Simulation summary

## AuLaSiZn$_2$ [Imm2]
PET-OMat-S (machine-learned potential) results
remark: without LO-TO splitting
top optical phonon: 305 cm-1

## CrSe$_2$ [Pa$\bar{3}$]
r2SCAN results
remark: without LO-TO splitting
top optical phonon: 258 cm-1

## Hf$_2$Sb$_3$Sn [P$\bar{4}$m2]
r2SCAN results
remark: without LO-TO splitting
top optical phonon: 197 cm-1

## Ag$_2$HfO$_6$W [R$\bar{3}$]
r2SCAN results
remark: without LO-TO splitting
top optical phonon: 908 cm-1

## CuO$_4$S [I$\bar{4}$]
PBEsol results
remark: doubtful: the cells may be in different spin or electronic states, so their differences needn't come from the stated change; without LO-TO splitting
top optical phonon: 1029 cm-1
expt.: CuO4S (Pnma): highest zone-centre phonon = 1195 cm⁻¹ (powder, Raman)

## Ga$_2$InSe$_2$Te [P3m1], under biaxial strain of +3.6% in the (0001) plane
MACE-MPA-0+D3(BJ) (machine-learned potential) results
remark: without LO-TO splitting
top optical phonon: 255 cm-1

## ZnO [P42/mmc]
CHGNet 0.3.0 (machine-learned potential) results
remark: without LO-TO splitting
top optical phonon: 558 cm-1
expt.: ZnO (P63mc): highest zone-centre phonon = 552 cm⁻¹ (the silent B1 mode, at 10 K, by inelastic neutron scattering, on a single crystal)

## AsBiSe$_3$ [R3m]
BLYP+D3(BJ) results
remark: without LO-TO splitting
top optical phonon: 217 cm-1

## Ga2SeS [P2/m]
r2SCAN results
remark: without LO-TO splitting
top optical phonon: 368 cm-1
expt.: GaSe0.5S0.5 (alloy, layered hexagonal, P63/mmc): highest zone-centre phonon = 340 cm⁻¹ (Raman spectroscopy)

## ordered Ta$_5$Mo$_{0.5}$W$_{0.5}$ [C2/m], under biaxial strain of -1.5% in the (001) plane
PBEsol results
remark: without LO-TO splitting
top optical phonon: 208 cm-1

## AgRuSnZn [F$\bar{4}$3m]
HSE06 results
remark: doubtful: differences from other cells or methods may come from unequal k-meshes, smearings or other settings; without LO-TO splitting
top optical phonon: 168 cm-1

## CsKSSb$_2$Se$_3$ [P1]
PBEsol results
remark: without LO-TO splitting
top optical phonon: 317 cm-1

## KLaF4 [P4/mmm]
PBEsol results
remark: without LO-TO splitting
top optical phonon: 367 cm-1

## In2GaTeSe2 [P3m1], +1.6% uniaxial strain along [11-20], other dimensions held
PET-OMAD-S+D3(BJ) (machine-learned potential) results
remark: without LO-TO splitting
top optical phonon: 253 cm-1

## Al$_2$S$_4$Sr [I422]
PBEsol results
remark: without LO-TO splitting
top optical phonon: 506 cm-1

## kesterite Cu$_2$S$_4$SnZn, +3.6% (001) biaxial strain, out-of-plane dimension fixed
r2SCAN results
remark: without LO-TO splitting
top optical phonon: 311 cm-1
expt.: unstrained Cu2S4SnZn (I-4): highest zone-centre phonon = 352 cm⁻¹ (single crystal, polarised Raman scattering)

## CsLiSe [P4/nmm]
PET-OMat-S (machine-learned potential) results
remark: without LO-TO splitting
top optical phonon: 328 cm-1

## Pd$_5$Ti [Cmmm]
r2SCAN results
remark: without LO-TO splitting
top optical phonon: 217 cm-1

## TaS [P63/mmc]
BLYP results
remark: without LO-TO splitting
top optical phonon: 339 cm-1

## Cs2KRbCa4Sb4 [I4mm]
r2SCAN results
remark: without LO-TO splitting
top optical phonon: 225 cm-1

## pyrite-type O$_2$Zn, under biaxial strain of +1% in the (110) plane
PBEsol results
remark: without LO-TO splitting
top optical phonon: 864 cm-1

## Al$_2$As$_4$Sr$_3$ [C2/c]
r2SCAN results
remark: without LO-TO splitting
top optical phonon: 347 cm-1

## Si3Sb4 [P63/m]
PBEsol results
remark: without LO-TO splitting
top optical phonon: 336 cm-1

## InS [Pnnm]
r2SCAN results
remark: without LO-TO splitting
top optical phonon: 338 cm-1
expt.: highest zone-centre phonon = 317.6 cm⁻¹ (single crystal, 300 K, Raman scattering)